Calculated properties

Within optB88-vdW, LiIn<sub>3</sub> in Pm-3m, no. 221 is found to have a theoretical band gap of 0.00 eV. zinc-blende beryllium sulfide was studied in GW (G0W0 from PBEsol), where its theoretical band gap equals 4.32 eV. When it is measured, the band gap is 5.5 eV. the CuPt-ordered In<sub>0.5</sub>Ga<sub>0.5</sub>Sb (11-20) surface (6.8-Å-thick slab) was studied in GGA-PBE, where its theoretical band gap equals 0.17 eV. Experiment gives bulk In0.5Ga0.5Sb (alloy, F-43m) a band gap of 0.43 eV. tetragonal thallium indium ditelluride in I4/mcm, no. 140 was studied in HSE06@PBE, where its theoretical band gap equals 1.04 eV. In experiments on it, the band gap is 0.86 eV (indirect). BiSbSTe<sub>2</sub> in Cm, no. 8 was studied in PBE+D3(BJ), where its theoretical band gap equals 0.17 eV. ordered Ba<sub>0.5</sub>Sr<sub>1.5</sub>S<sub>3</sub> in Imm2, no. 44 was studied in HSE, where its theoretical band gap equals 2.29 eV. The (100) surface of CoNi4Si10 in C2/m (11.0 Å film) was studied in GGA-PBE, where its theoretical band gap equals 0.00 eV. The (11-20) surface of wurtzite MgSe in P63mc (8.4 Å film) was studied in PW91, where its theoretical band gap equals 3.08 eV. In experiments on bulk MgSe (zinc blende, F-43m), the band gap is 4.05 eV (300 K). Within BLYP, the (110) surface plane of silver (Ag) (11.7-Å-thick slab) is found to have a theoretical band gap of 0.00 eV. Experiment gives bulk Ag (Fm-3m) a band gap of 0 eV (a metal, no gap). MoSeTe in P-3m1, no. 164 was studied in rev-vdW-DF2, where its theoretical band gap equals 0.42 eV. Within r2SCAN+rVV10, an isolated sheet of MoSSe in P-3m1, no. 164 (layer count 4) is found to have a theoretical band gap of 0.79 eV. As measured, MoSSe (P3m1) has an optical gap of 1.78 eV (film, 1 layer, 0 K, photoluminescence of the neutral exciton). Within GGA-PBE, an isolated sheet of ordered SbCl<sub>1.5</sub>I<sub>1.5</sub> in P31m, no. 157 (layer count 2) is found to have a theoretical band gap of 1.76 eV. An isolated sheet of ordered Sn<sub>0.5</sub>Ge<sub>0.5</sub>Se in Pmc2<sub>1</sub>, no. 26 (layer count 3) was studied in r²SCAN, where its theoretical band gap equals 0.64 eV. An isolated sheet of MoWReS<sub>5</sub>Se was studied in GGA-PBEsol, where its theoretical band gap equals 0.00 eV. Within GGA-PBEsol, the ScVB<sub>2</sub> (010) surface in P2<sub>1</sub>/m, no. 11 (7.6-Å-thick slab) is found to have a theoretical band gap of 0.00 eV. the ordered NiGe<sub>0.5</sub>Si<sub>0.5</sub> (100) surface in P2<sub>1</sub>, no. 4 (9.2-Å-thick slab) was studied in GGA-PBE, where its theoretical band gap equals 0.00 eV. Within r²SCAN, Hf3ZrGe2Si6 in C2 is found to have a theoretical band gap of 0.00 eV. Within vdW-DF-cx, the (110) surface of L10 NiPt in P4/mmm (5.7 Å film) is found to have a theoretical band gap of 0.00 eV. As measured, bulk Pt0.5Ni0.5 (alloy, disordered fcc, Fm-3m) has a band gap of 0 eV (a metal, no gap). Within r2SCAN+D3(BJ), β-gallium(III) selenide in Cc, no. 9 is found to have a theoretical band gap of 1.42 eV. Experiment gives Ga2Se3 (Cc) a band gap of 2.04 eV (β, 77 K, indirect, electroabsorption). ordered Al<sub>0.5</sub>In<sub>0.5</sub>P in P-4m2, no. 115 was studied in GW (G0W0 from PBE), where its theoretical band gap equals 2.07 eV. Experiment gives Al0.5In0.5P (alloy, F-43m) a smallest direct gap of 2.69 eV (film, 5 K). the NaCl-type tin selenide (001) surface (14.9-Å-thick slab) was studied in MS2 (remark: doubtful: the gap is so narrow that the bands may be crossed or inverted), where its theoretical band gap equals 0.09 eV. When bulk SnSe (orthorhombic distorted rock salt) is measured, the band gap is 0.9 eV (300 K, indirect). Within HSE, an isolated sheet of As<sub>3</sub>SbSe<sub>3</sub>Te<sub>3</sub> is found to have a theoretical band gap of 1.06 eV. the Ti<sub>2</sub>Nb<sub>5</sub> (110) surface in C2/m, no. 12 (13.5-Å-thick slab) was studied in GGA-PBE, where its theoretical band gap equals 0.00 eV. AgBP<sub>2</sub>S<sub>6</sub> in C2, no. 5 was studied in rVV10, where its theoretical band gap equals 1.05 eV.